First-principles data

When Co₂PdSi₂ in P4/mbm, #127 (-2.4% (100) biaxial strain) is calculated with MACE-MPA-0 (machine-learned potential), the ΔE vs. the undeformed cell is 12.11 meV atom⁻¹ and the average in-plane normal stress (+ tensile, − compressive) is -7.234 GPa.
We ran rigid-ion Morse (force field) on cobalt metastannate (CoSnO₃) in R3̄, #148 (uniaxially strained by -2% along [0001]) and found that its ΔE vs. the undeformed cell is 2.769 meV atom⁻¹ and its uniaxial stress σ (positive in tension) is -3.812 GPa.
When WTi₃S₇Te in Pm, #6 is calculated with rev-vdW-DF2, the mean atomic volume is 19.7 Å3/atom.
We ran r2SCAN on AlTi₂C in Cmmm, #65 and found that its crystal density is 3.965 g/cm3, its average nearest-neighbor distance is 2.070 angstrom, its a is 4.350 angstrom, its b is 8.848 angstrom, its unit cell dimension c is 2.932 angstrom and its ⟨d⟩ from the Al site to its 2 NNs is 2.175 angstrom. In the lab, AlTi2C (P63/mmc) shows a density of 4.11 g/cm³ (theoretical density from lattice parameters).
When MgZn4STe4 in I-4m2 is calculated with PBEsol, the directional harmonic mean hole mass ⟨1/mh*⟩⁻¹ is 0.243 m₀, the VRH shear modulus G is 21.45 GPa, the modulus of elasticity (Hill average) is 56.52 GPa, the elastic stiffness c11 is 87.67 GPa and the elastic stiffness c12 is 25.84 GPa.
When Ga₂Al₅P₇ in R3m, #160 (uniaxially strained by -1% along [112̄0]) is calculated with HSE06, the computed energy band gap is 2.14 eV.
We ran optB86b-vdW on Pb₂CdS₂Se in Imm2, #44 (shear strain of +2.25% between the [001] and [100] directions) and found that its directional harmonic mean hole mass ⟨1/mh*⟩⁻¹ is 0.238 m₀.
When sodium antimony disulfide (NaSbS₂) in C2/m, #12 (+1.5% (001) biaxial strain) is calculated with HSE06@PBE, the computed lowest direct bandgap is 0.808 eV. In the lab, NaSbS2 (alloy, Fm-3m) shows a smallest direct gap of 2.0 eV (film, optical absorption).
We ran HSE06 on Fe6NO in R-3 and found that its net magnetic moment μ is 2.43 μ_B/atom.
We ran PBEsol on In7Te10 in R32 (+1.5% biaxial strain in the (0001) plane, other dimensions held) and found that its computed lowest direct bandgap is 0.859 eV.
When Ba₂IrC₆ in Fm3̄m, #225 is calculated with PBEsol, the density of states within about 0.2 eV of the Fermi energy is 0.886 states/eV per atom.
When karelianite (vanadium sesquioxide) is calculated with r2SCAN+rVV10, the density of states within about 0.2 eV of the Fermi energy is 0.519 states/eV per atom, the spin polarisation near the Fermi level is 100 % and the max. atomic spin moment ms is 1.900 μ_B. Measurements on it find an ordered moment of 1.2 μB (for V).
When InB₃AsSb₃ in Amm2, #38 is calculated with HSE06, the computed lowest direct bandgap is 0.632 eV and the median photon energy of the optical transitions is 4.710 eV.
When La₂FeIr₄Pb₃ in P4̄m2, #115 is calculated with PBEsol+DMFT, the largest local d moment surviving at long times in the paramagnet is 2.596 μ_B and the largest instantaneous d-shell magnetic moment is 2.792 μ_B.
When In2AlAs2Sb in P-3m1 (-1% biaxial strain in the (0001) plane) is calculated with HSE06, the computed energy band gap is 0.00 eV.
We ran SCAN+rVV10 on MnFeGe in Pmmn, #59 (+0.8% (001) biaxial strain) and found that its density of states within about 0.2 eV of the Fermi energy is 0.417 states/eV per atom, its spin polarisation near the Fermi level is -35.38 % and its max. atomic spin moment ms is 3.157 μ_B.
When SnSeS in P4/mbm, #127 (using the PbSeS cell parameters) is calculated with PBEsol, the density of states within about 0.4 eV of the Fermi energy is 0.130 states/eV per atom.
We ran PBEsol on ZrIr6Al in P4/mmm and found that its frequency of the lowest Γ-point optical mode (negative values denote imaginary frequencies) is 93.02 cm^-1.
We ran HSE06 on rutile VO2 in P42/mnm and found that its max. atomic spin moment ms is 0.893 μ_B.
When Y₂SiCrO₈ in I4̄, #82 (under 4 GPa) is calculated with PBEsol, the mean atomic volume is 10.9 Å3/atom.
When Ti4NbGa3 in I4/mmm is calculated with LAK, the heat of formation is -0.42 eV per atom.
When Au₃In₄ in C2/m, #12 is calculated with SevenNet-0 (machine-learned potential), the frequency of the lowest Γ-point optical mode (negative values denote imaginary frequencies) is 26.23 cm^-1.
We ran HSE06 on W₇Co₆ in R3̄m, #166 (+1.2% (101̄0) biaxial strain) and found that its density of states within about 0.4 eV of the Fermi energy is 0.511 states/eV per atom.
We ran MACE-MPA-0 (machine-learned potential) on TaW4Cr4 in I4/mmm (+2% biaxial strain in the (001) plane, other dimensions held) and found that its ΔE vs. the undeformed cell is 23.22 meV atom⁻¹ and its average in-plane normal stress (+ tensile, − compressive) is 12.24 GPa.